Computed values

HfTi5C3N3 (Pm) was studied in r2SCAN, where its density of states within about 0.4 eV of the Fermi energy equals 0.307 states/eV per atom.
ordered W0.5Mo0.5N (Pmm2) was studied in PET-OMAD-S (machine-learned potential), where its cell volume per atom equals 10 Å^3/atom.
Rh (P6_3/mmc) was studied in PBEsol, where its cell volume per atom equals 14 Å^3/atom. Experiment gives Rh (Fm-3m) a volume of 13.75 Å³/atom (diffraction).
CrB-type CuZr was studied in PBE (remark: doubtful: it includes the strain energy of another functional's geometry), where its relative energy vs. the Cm polymorph equals 4.85 meV per atom.
Mg2ZnO3 (C2/m) was studied in PBE, where its cell volume per atom equals 10 Å^3/atom.
TiVC2 (R-3m) (biaxial ε_∥ = -2%, (11-20) plane) was studied in GFN1-xTB (tight binding), where its energy difference ΔE with respect to the unstrained lattice equals 9.891 meV per atom and its average in-plane stress (σ_xx + σ_yy)/2 (tensile > 0) equals -8.911 GPa.
Al3P2As (P3m1) (biaxial ε_∥ = +2.25%, (10-10) plane) was studied in GW (G₀W₀@LDA), where its computed minimum direct band gap equals 2.542 eV.
ordered Ca0.5Sr0.5HfO3 (P4/mmm) was studied in PBE, where its effective mass of electrons equals 0.48 m₀.
Co3Ru2PtSi3 (Amm2) was studied in PET-OMat-S (machine-learned potential), where its frequency of the lowest Γ-point optical mode (negative values denote imaginary frequencies) equals -61.84 cm-1.
PbVO3 (P4mm) was studied in PBEsol, where its cell volume per atom equals 13 Å^3/atom. In the lab, PbVO3 (P4mm) shows a volume of 13.49 Å³/atom (293 K, diffraction).
Within PBEsol, LaLuO3 (P3m1) (biaxial ε_∥ = -2%, (0001) plane) is found to have an energy difference ΔE with respect to the unstrained lattice of 10.44 meV per atom and an average in-plane stress (σ_xx + σ_yy)/2 (tensile > 0) of -5.862 GPa.
Within PBE, V2RuCoSi2 (Pmn2_1) is found to have a density of states within about 0.4 eV of the Fermi energy of 0.921 states/eV per atom.
zinc-blende AlP (biaxial ε_∥ = +1.6%, (110) plane) was studied in PBEsol (remark: without LO-TO splitting), where its ω_max(Γ) equals 427 cm-1. In experiments on unstrained AlP (sphalerite, F-43m), the zone-centre TO phonon is 439 cm⁻¹ (298 K).
Bi2Te2Se (R3m) was studied in rev-vdW-DF2, where its hole effective mass (harmonic mean over directions) equals 0.091 m₀.
Within LDA, β-BaZn2As2 is found to have a DOS at the Fermi level of 0.047 states/eV per atom.
cubic SrRuO3 (Pm-3m) (pressure: 6 GPa) was studied in PBE (remark: not the ground state), where its unit-cell parameter a equals 3.926 angstrom, its density equals 6.497 g/cm^3, its average distance from each atom to its closest neighbor equals 2.125 angstrom, its minimum first-shell distance around Sr equals 2.776 angstrom, its first-shell Sr bond distance (max.) equals 2.776 angstrom and its (V − V_0)/V_0 equals -3.468 %. Experiment gives SrRuO3 (orthorhombic, Pnma) at ambient pressure a density of 6.484 g/cm³.
NaYBi6 (P4/mmm) (pressure: 4.5 GPa) was studied in PBEsol, where its unit-cell parameter a equals 4.702 angstrom, its unit-cell edge length c equals 9.777 angstrom, its density equals 10.49 g/cm^3, its average distance from each atom to its closest neighbor equals 3.325 angstrom, its minimum first-shell distance around Y equals 3.325 angstrom and its first-shell Y bond distance (max.) equals 3.394 angstrom.
VPtS2Se2 (C2/m) was studied in r2SCAN+rVV10, where its density of states within about 0.2 eV of the Fermi energy equals 0.365 states/eV per atom, its near-E_F spin polarization equals 58.63 % and its maximum spin magnetic moment on a single atom equals 1.441 Bohr magnetons.
Within PBEsol, ordered Ge0.125Si0.875 (Pmm2) (pressure: 4 GPa) is found to have a cell volume per atom of 20 Å^3/atom.
cubic Li3Bi (Fm-3m) (-1.5% uniaxial strain along [111]) was studied in PET-OMat-S (machine-learned potential) (remark: without LO-TO splitting), where its ω_max(Γ) equals 328 cm-1.
HfN (P6_3/mmc) (biaxial ε_∥ = +0.5%, (0001) plane) was studied in PBEsol (remark: doubtful), where its average Fermi velocity equals 4.848 10⁵ m/s.
Within PBE, ordered Ga0.5Al0.5N (P3m1) (biaxial ε_∥ = -1%, (0001) plane) is found to have a hole effective mass (harmonic mean over directions) of 0.585 m₀, an energy difference ΔE with respect to the unstrained lattice of 2.595 meV per atom and an average in-plane stress (σ_xx + σ_yy)/2 (tensile > 0) of -4.357 GPa.
Within PBE, B1 CsH is found to have an average electronic part of the relative permittivity of 3.024, a long-wavelength index of refraction (isotropic average) of 1.739 and a signed birefringence (n_ε − n_ω) of 0.000. As measured, it has a refractive index of 1.28 (at 589 nm).
Sn2Cd2Se3Te (P4/mmm) was studied in r2SCAN, where its density of states within about 0.2 eV of the Fermi energy equals 0.164 states/eV per atom.
BaSi2 (P6/mmm) was studied in PBEsol, where its unit-cell parameter a equals 4.102 angstrom, its unit-cell edge length c equals 5.014 angstrom, its density equals 4.398 g/cm^3, its average distance from each atom to its closest neighbor equals 2.728 angstrom, its minimum first-shell distance around Ba equals 3.449 angstrom and its first-shell Ba bond distance (max.) equals 3.449 angstrom. Measurements on BaSi2 (P6/mmm) find a = 4.39, c = 4.83 Å (diffraction). Measurements on BaSi2 (orthorhombic BaSi2 type, Pnma) find a density of 3.54 g/cm³.
cubic diamond (C) (ε_biax = +1% in the (001) plane, all other strains zero) was studied in Tersoff (force field), where its energy difference ΔE with respect to the unstrained lattice equals 4.196 meV per atom and its average in-plane stress (σ_xx + σ_yy)/2 (tensile > 0) equals 11.61 GPa.
rutile-type CaBr2 was studied in PBE, where its average electronic part of the relative permittivity equals 3.198, its long-wavelength index of refraction (isotropic average) equals 1.788 and its signed birefringence (n_ε − n_ω) equals 0.027.
Within PBE, Ba2Ti2Co2As4O (I4/mmm) (biaxial ε_∥ = +1.2%, (001) plane) is found to have a magnetization M of 0.1 Bohr magnetons per atom.
Al4HfZrC5 (R3m) was studied in vdW-DF-C09, where its density of states within about 0.4 eV of the Fermi energy equals 0.165 states/eV per atom.
Within PBEsol, Hg2SeTe (R3m) (at 3 GPa) (remark: without LO-TO splitting) is found to have an ω_max(Γ) of 177 cm-1.
SnO2 (P3_121) was studied in PBE (remark: without LO-TO splitting), where its ω_max(Γ) equals 753 cm-1. As measured, SnO2 (rutile, P42/mnm) has a highest zone-centre phonon of 779.2 cm⁻¹ (powder, Raman).
Sr3ZrTiRuO9 (P3m1) (-0.8% uniaxial strain along [0001]) was studied in PBEsol, where its cell volume per atom equals 12 Å^3/atom.